DFT results

GFN1-xTB (tight binding) run on laitakarite (Bi4Se3) [#166], +3% biaxial strain parallel to (11-20) finished: average volume per atom = 28.4 Å³ per atom; vs experimental value: unstrained Bi4Se3 (R-3m): volume = 30.08 Å³/atom (diffraction)
PBE+D3(BJ) run on NbWMo2S8 [#187], pressurized to 0.5 GPa finished: average DOS within approximately ±0.4 eV of the Fermi level = 0.187 states/eV per atom
PBE run on MAX-phase Ti2CGe finished: average volume per atom = 13.4 Å³ per atom
LDA run on SnCdSeTe [#160] finished: average DOS within approximately ±0.2 eV of the Fermi level = 0.187 states/eV per atom, mean magnitude of the group velocity on the Fermi surface = 5.176 10⁵ m/s
PBE run on AgSbTi2O6 [#146] finished: calculated energy band gap = 2.18 eV
PBE run on CdZnCl4, sheet finished: IP = 7.93 eV
HSE06@PBE run on ordered CsPbCl1.5Br1.5 [#115] finished: calculated energy band gap = 2.51 eV; vs experimental value: CsPbCl1.5Br1.5 (alloy, Pnma): band gap = 2.72 eV
PBE run on In2AlAsSb2 [Imm2], -3% biaxial strain in the (001) plane (remark: without LO-TO splitting) finished: maximum zone-center phonon frequency (no LO-TO splitting) = 320 cm^-1
LDA run on LiPtF6 [#148], +1.5% biaxial strain parallel to (0001) finished: average DOS within approximately ±0.2 eV of the Fermi level = 0.963 states/eV per atom
PBE+D3(BJ) run on ordered RuSe1.5Te0.5 [#156] finished: average DOS within approximately ±0.2 eV of the Fermi level = 0.797 states/eV per atom
rigid-ion Morse (force field) run on rutile GeO2 [P42/mnm], -1.2% uniaxial strain along [001] finished: E_strain = 2.031 meV/atom, uniaxial stress (+ tensile, − compressive) = -5.832 GPa
PBEsol run on Ge2Bi2Se2Te3 [#8] finished: enthalpy of formation = -0.16 eV atom⁻¹
MACE-MPA-0 (machine-learned potential) run on Si3P4 [#227] finished: enthalpy of formation = -0.02 eV atom⁻¹
PBE run on PtAu [P4/mmm], +0.5% biaxial strain in the (110) plane finished: softest optical mode frequency at q = 0 (negative if unstable) = 85.23 cm^-1
PBEsol run on Cu2ScAlO4 [#12] finished: average volume per atom = 11.2 Å³ per atom
r2SCAN run on ordered In0.5Al0.5P0.25As0.75 [#160], -2.4% biaxial strain parallel to (11-20) finished: average DOS within approximately ±0.2 eV of the Fermi level = 0.392 states/eV per atom, E_strain = 8.980 meV/atom, average of the two in-plane principal stresses (tension taken as positive) = -3.178 GPa
LDA run on TiSi5N8 [#82] finished: C33 = 309.9 GPa, C44 = 153.5 GPa, Poisson's ratio (Voigt–Reuss–Hill average) = 0.322
PBEsol run on nickel selenide [#216], using the CuSe cell parameters finished: ⟨d_NN⟩ = 2.345 Å, ⟨d_NN⟩ (Ni site, 4-fold coordination) = 2.345 Å
r2SCAN run on ordered MoSe1.5Te0.5 [#156], +1.5% biaxial strain parallel to (0001) finished: calculated energy band gap = 0.54 eV; vs experimental value: MoSe1.5Te0.5 (alloy, P63/mmc): optical gap = 1.42 eV (1 layer, photoluminescence peak)
SevenNet-l3i5 (machine-learned potential) run on RuCo5 [#38], -1.5% biaxial strain parallel to (100) finished: average volume per atom = 11.2 Å³ per atom
HSE06 run on MnBi2S4, isolated sheet, ε_biax = +1% in plane finished: conduction band minimum below the vacuum level = 4.53 eV
revPBE run on Fe2Pt3Ni3 [#65], [010] axis strained uniaxially by +3% finished: net magnetic moment μ = 1.22 μ_B/atom
PBEsol run on hexagonal InGaO3 [P63/mmc], +1.5% uniaxial strain along [0001] finished: calculated energy band gap = 1.46 eV; vs experimental value: unstrained InGaO3 (β-Ga2O3 type, C2/m): band gap = 3.3 eV (approximate)
rVV10 run on zinc tin nitride [#187] finished: average volume per atom = 15.7 Å³ per atom